crystal & symmetry & case & measured & functional & volume [Å³/atom] \\
\hline
Li$_6$BiSb & #123 & 1 + 1 superlattice & - & r2SCAN & 17.9 \\
GaAl$_3$N$_3$As & #6 & - & - & PET-OMAD-S (machine-learned potential) & 13.2 \\
ZrTaSn$_2$S$_8$ & #12 & - & - & HSE06 & 23.7 \\
BaLaNi2Bi2 & P-3m1 & - & - & SevenNet-0 (machine-learned potential) & 27.6 \\
PdSi2 & Fm-3m & - & - & LDA & 15.6 \\
Ba$_3$Au$_2$Cd$_2$As$_4$ & #164 & - & - & HSE06 & 27.6 \\
Cu$_3$Ti & #225 & - & - & EAM (force field) & 13.7 \\
Sr2PdPtSb2 & Pc & - & - & PBEsol & 26.2 \\
CuNiAuIn$_2$ & #8 & - & - & r2SCAN & 17.4 \\
CaAuGaAl$_2$ & #107 & - & - & SCAN+rVV10 & 19.3 \\
Cs$_2$BiOF$_5$ & #107 & - & - & vdW-DF-cx & 22.2 \\
TiZnSi & Cmcm & - & - & r2SCAN+SOC & 14.9 \\
BaSr$_2$InO & #123 & - & - & MACE-MPA-0 (machine-learned potential) & 30.4 \\
CaCuPtSi$_2$ & #119 & - & - & rVV10 & 17.4 \\
SrMgSe$_4$ & #23 & - & - & WC & 24.8 \\
zincblende CdTe & - & - & volume 34.01 Å³/atom (diffraction) & r2SCAN & 35.3 \\
CsHSe & #160 & - & - & PBEsol & 32.3 \\
δ-Al$_3$Ni$_2$ & - & - & - & MEAM (force field) & 14.0 \\
huanzalaite (MgWO$_4$) & - & - & volume 11.00 Å³/atom (diffraction) & LDA & 10.6 \\
Ba$_3$SrNb$_2$O$_9$ & #164 & - & Ba3SrNb2O9 (P63/mmc): volume 16.33 Å³/atom (diffraction) & BEEF-vdW & 16.3 \\
Tl$_2$Ag$_2$SeTe & #187 & - & - & SCAN+rVV10 & 27.3 \\
B2 CoFe & - & - & volume 11.66 Å³/atom (diffraction) & r2SCAN & 11.4 \\
Na2AgAsO4 & I-4 & - & - & r2SCAN+D3(BJ) & 13.6 \\
GaAsS3Se & P1 & - & - & LDA & 22.5 \\